First-principles data

Calculations on Ga$_2$Al$_2$N$_3$P (space group Cmm2, No. 35) (biaxial ε$_∥$ = +1%, (001) plane) with SCAN yield a calculated E$_{gap}$ of 0.49 eV.

With HSE, we obtain for HfZrC (space group P3m1) a calculated E$_{gap}$ of 0.00 eV.

Calculations on CuAl$_2$Se$_3$I (space group Cm, No. 8) with HSE yield a calculated E$_{gap}$ of 2.36 eV.

With HSE, we obtain for γ-nickel orthosilicate (biaxial ε$_∥$ = +0.8%, (110) plane) a calculated E$_{gap}$ of 4.60 eV.

With HSE06+D3(BJ), we obtain for La$_2$SeF$_2$Cl$_2$ (space group R$\bar{3}$m, No. 166) (uniaxial strain ∥ [1$\bar{1}$00]: -2.4%) a calculated E$_{gap}$ of 3.56 eV.

Calculations on Nb$_6$Mo$_2$WPt$_3$ (space group Immm, No. 71) with HSE yield a calculated E$_{gap}$ of 0.00 eV.

With HSE, we obtain for nickel monosilicide (space group P4/nmm, No. 129) (using the PdSi cell parameters) a calculated E$_{gap}$ of 0.00 eV. In the lab, unstrained NiSi (Pnma) shows a band gap of 0 eV (metallic, no gap).

Calculations on Ti$_5$MoAl$_2$C$_4$ (space group P$\bar{3}$m1, No. 164) with GGA-PBEsol yield a calculated E$_{gap}$ of 0.00 eV.

With HSE03, we obtain for Nb$_2$TaMo$_2$ (space group I4/mmm, No. 139) a calculated E$_{gap}$ of 0.00 eV.

Calculations on Ta$_2$SiGe$_3$ (space group P3m1, No. 156) with optB88-vdW yield a calculated E$_{gap}$ of 0.00 eV. In the lab, TaGe1.5Si0.5 (alloy) shows a band gap of 0 eV (metallic, no gap).

With GGA-PBEsol, we obtain for calcium indate (space group Cmcm, No. 63) (biaxial ε$_∥$ = +0.5%, (100) plane) a calculated E$_{gap}$ of 1.71 eV. Measurements on unstrained CaIn2O4 (orthorhombic, Pnma) find a band gap of 3.88 eV (powder, diffuse reflectance).

Calculations on CsGeSbI$_6$ (space group P312, No. 149) with r2SCAN+SOC yield a calculated E$_{gap}$ of 2.30 eV.

Calculations on Na$_2$KPS$_4$ (space group I$\bar{4}$2m, No. 121) with SG4 yield a calculated E$_{gap}$ of 2.59 eV.

Calculations on Ac$_2$NOBr (space group I$\bar{4}$m2, No. 119) with DFT-LDA yield a calculated E$_{gap}$ of 0.92 eV.

With evGW@r2SCAN, we obtain for cadmoselite (cadmium selenide) a calculated E$_{gap}$ of 1.66 eV. Measurements on it find a band gap of 1.7 eV (300 K).

Calculations on Ga$_2$AlAs$_3$ (space group F222, No. 22) with HISS yield a calculated E$_{gap}$ of 0.00 eV.

With vdW-DF-C09, we obtain for PtAg$_2$CuAl$_4$ (space group P3m1, No. 156) a calculated E$_{gap}$ of 0.00 eV.

Calculations on CsSnSe$_3$ (space group P$\bar{1}$, No. 2) with HSE yield a calculated E$_{gap}$ of 2.09 eV.

With GGA-PBEsol, we obtain for Ag2SiS3 (space group Cmc21) a calculated E$_{gap}$ of 1.11 eV.

With DD-r2SCANH, we obtain for BaInAlTe$_4$ (space group P4/nbm, No. 125) a calculated E$_{gap}$ of 2.04 eV.

With r2SCAN+rVV10, we obtain for Ti$_5$S$_2$Se$_6$Te$_2$ (space group P3m1, No. 156) (biaxial ε$_∥$ = +1%, (0001) plane) a calculated E$_{gap}$ of 0.00 eV.

With HSE, we obtain for RbHgBiBr$_3$Cl$_3$ (space group P1, No. 1) a calculated E$_{gap}$ of 3.76 eV.

Calculations on BaYF$_5$ (space group P4/mmm, No. 123) (-2.25% (001) biaxial strain, out-of-plane dimension fixed) with HISS yield a calculated E$_{gap}$ of 9.74 eV.

With HSE, we obtain for Tl$_2$Pb$_2$S$_3$ (space group C2/m, No. 12) a calculated E$_{gap}$ of 0.72 eV.